Calculated properties

With r2SCAN, we obtain for Co<sub>5</sub>O<sub>8</sub> (cobalt oxide) [F-43m] a maximum on-site magnetic moment of 2.64 μ_B, a magnetization of 0.46 T, a magnitude of the spin polarization at the Fermi level of 100 % and an energy change from FM to the most stable non-FM ordering of 54 meV per magnetic atom.
Calculations on Ce<sub>3</sub>Mo<sub>2</sub>N<sub>6</sub> (cerium molybdenum nitride) [I4/mmm] with r2SCAN yield a maximum on-site magnetic moment of 0.66 μ_B, a magnetization of 0.00 T, a magnitude of the spin polarization at the Fermi level of 0.0 % and an energy change from FM to the most stable non-FM ordering of -16 meV per magnetic atom.
With r2SCAN+rVV10, we obtain for La<sub>3</sub>MnSb<sub>5</sub> (lanthanum manganese antimonide) [P6<sub>3</sub>/mcm] a maximum on-site magnetic moment of 3.98 μ_B, a magnetization of 0.18 T, a magnitude of the spin polarization at the Fermi level of 34 % and an energy change from FM to the most stable non-FM ordering of 15 meV per magnetic atom.
With r2SCAN, we obtain for D019 Fe<sub>3</sub>Ge a maximum on-site magnetic moment of 2.67 μ_B, a magnetization of 1.81 T, a magnitude of the spin polarization at the Fermi level of 25 % and an energy change from FM to the most stable non-FM ordering of 66 meV per magnetic atom. Measurements on it find an ordered moment of 2 μB (hexagonal kagome, Mn3Sn type, for Fe) and a saturation moment per atom of 1.65 μB (hexagonal D0_19 (ε), 0 K).
With r2SCAN+rVV10, we obtain for MgMnGe (magnesium manganese germanide) [P4/nmm] a maximum on-site magnetic moment of 3.55 μ_B, a magnetization of 0.00 T, a magnitude of the spin polarization at the Fermi level of 0.0 % and an energy change from FM to the most stable non-FM ordering of -149 meV per magnetic atom. Measurements on it find an ordered moment of 2.9 μB (powder, for Mn, 2 K, neutron diffraction).
With r2SCAN, we obtain for Ta<sub>4</sub>V<sub>2</sub>Ni<sub>3</sub>Si<sub>3</sub> (tantalum vanadium nickel silicide) [Amm2] (remark: the magnetic order is undecided) a maximum on-site magnetic moment of 0.21 μ_B, a magnetization of 0.07 T, a magnitude of the spin polarization at the Fermi level of 5 % and an energy change from FM to the most stable non-FM ordering of 0.0 meV per magnetic atom.
With r2SCAN, we obtain for the Fe-Co-Pt-Al compound FeCo<sub>3</sub>PtAl<sub>3</sub> [R-3m] a maximum on-site magnetic moment of 3.01 μ_B, a magnetization of 0.71 T, a magnitude of the spin polarization at the Fermi level of 100 % and an energy change from FM to the most stable non-FM ordering of 93 meV per magnetic atom.
With r2SCAN+rVV10, we obtain for Sr3Co2Te2O12 [P1] a maximum on-site magnetic moment of 2.84 μ_B, a magnetization of 0.00 T and an energy change from FM to the most stable non-FM ordering of -80 meV per magnetic atom.
With r2SCAN, we obtain for BaVO<sub>3</sub> (barium vanadium oxide) [P6<sub>3</sub>/mmc] a maximum on-site magnetic moment of 0.84 μ_B, a magnetization of 0.18 T, a magnitude of the spin polarization at the Fermi level of 100 % and an energy change from FM to the most stable non-FM ordering of 33 meV per magnetic atom.
With r2SCAN, we obtain for Ti<sub>3</sub>CrC<sub>4</sub> (titanium chromium carbide) [Pm-3m] a maximum on-site magnetic moment of 1.80 μ_B, a magnetization of 0.00 T, a magnitude of the spin polarization at the Fermi level of 0.0 % and an energy change from FM to the most stable non-FM ordering of -182 meV per magnetic atom.
Calculations on EuGdAlO<sub>4</sub> (europium gadolinium aluminum oxide) [I4mm] with PBE yield a maximum on-site magnetic moment of 6.67 μ_B and a magnetization of 0.00 T.
With r2SCAN, we obtain for UGaGe (uranium gallium germanide) [Cc] a maximum on-site magnetic moment of 2.55 μ_B, a magnetization of 0.54 T, a magnitude of the spin polarization at the Fermi level of 32 % and an energy change from FM to the most stable non-FM ordering of 12 meV per magnetic atom.